Calculated properties

We ran OFR2 on orthorhombic Sc2ZrIn (space group Pmm2, no. 25) and found that its average volume per atom is 22.7 Å³/atom.
We ran PET-MAD-S 1.6 (machine-learned potential) on monoclinic VTaGe4 (space group C2/m, no. 12) and found that its average volume per atom is 15.2 Å³/atom.
When monoclinic KRbLaYTe4 (space group P2/m, no. 10) (+0.8% (001) biaxial strain) is calculated with SOGGA, the average volume per atom is 37.0 Å³/atom.
When cubic CrPb4 (space group Im-3m, no. 229) is calculated with DFT-HSE06 (remark: not the ground state), the average volume per atom is 30.2 Å³/atom.
When MgCdO2 (space group R3m) (+2.4% biaxial strain in the (0001) plane) is calculated with rVV10, the average volume per atom is 15.0 Å³/atom.
When orthorhombic Ga2AlP2As (space group Imm2, no. 44) is calculated with DFT-PBEsol, the average volume per atom is 21.0 Å³/atom.
We ran MS-B86bl on cubic ZrNi4Zn (space group F-43m, no. 216) and found that its average volume per atom is 12.6 Å³/atom.
We ran PET-OMat-S+D3(BJ) (machine-learned potential) on rhombohedral Ti2Hf5C7 (space group R3m, no. 160) and found that its average volume per atom is 14.7 Å³/atom.
We ran PET-OMat-S (machine-learned potential) on tetragonal Hg2Cd2Se3Te (space group P-4m2, no. 115) and found that its average volume per atom is 31.8 Å³/atom.
When LuScTi4Co6 (space group I4/mmm) (at 2.5 GPa) is calculated with MACE-MPA-0 (machine-learned potential), the average volume per atom is 14.0 Å³/atom.
We ran MACE-MPA-0 (machine-learned potential) on orthorhombic Ta5Cu (space group Cmmm, no. 65) and found that its average volume per atom is 17.2 Å³/atom.
In the lab, La2O3 (Ia-3) shows a volume of 18.62 Å³/atom (diffraction). When orthorhombic La2O3 (space group Pnma, no. 62) is calculated with SevenNet-0+D3(BJ) (machine-learned potential), the average volume per atom is 15.5 Å³/atom.
When rhombohedral Ag4CaAs2 (space group R-3m, no. 166) is calculated with DFT (LDA), the average volume per atom is 18.6 Å³/atom.
We ran GAM on tetragonal In2Al2PSb3 (space group P-4m2, no. 115) and found that its average volume per atom is 31.4 Å³/atom.
We ran DFT-r2SCAN on Mg4SSe2Te (space group P-4m2) (+0.8% uniaxial strain along [110]) and found that its average volume per atom is 27.0 Å³/atom.
When orthorhombic CdHgZn4S2Te4 (space group C222, no. 21) is calculated with DFT-HSE06, the average volume per atom is 27.6 Å³/atom.
We ran PET-OMat-S (machine-learned potential) on rhombohedral ScGa2Al2N5 (space group R3m, no. 160) (-1% (0001) biaxial strain) and found that its average volume per atom is 11.7 Å³/atom.
When cubic ZrRu2Sn (space group Fm-3m, no. 225) (+1% (001) biaxial strain) is calculated with DFT-HSE06, the average volume per atom is 16.7 Å³/atom.
We ran DFT-r2SCAN on hexagonal Ti4AlC2S (space group P-6m2, no. 187) and found that its average volume per atom is 13.2 Å³/atom.
We ran DFT-PBEsol on tetragonal MnCo2Pd (space group P4mm, no. 99) (at p = 9 GPa) and found that its average volume per atom is 11.7 Å³/atom.
When CsNaLiTaS4 (space group I-4) (at 2 GPa) is calculated with AM05, the average volume per atom is 25.8 Å³/atom.
When orthorhombic CaZnSi (space group Imma, no. 74) is calculated with DFT-r2SCAN, the average volume per atom is 18.5 Å³/atom.
We ran r2SCAN+D4 on rhombohedral MgCd2ZnS4 (space group R3m, no. 160) and found that its average volume per atom is 22.9 Å³/atom.
We ran AM05 on monoclinic ZnHg3SSeTe2 (space group Cm, no. 8) and found that its average volume per atom is 29.3 Å³/atom.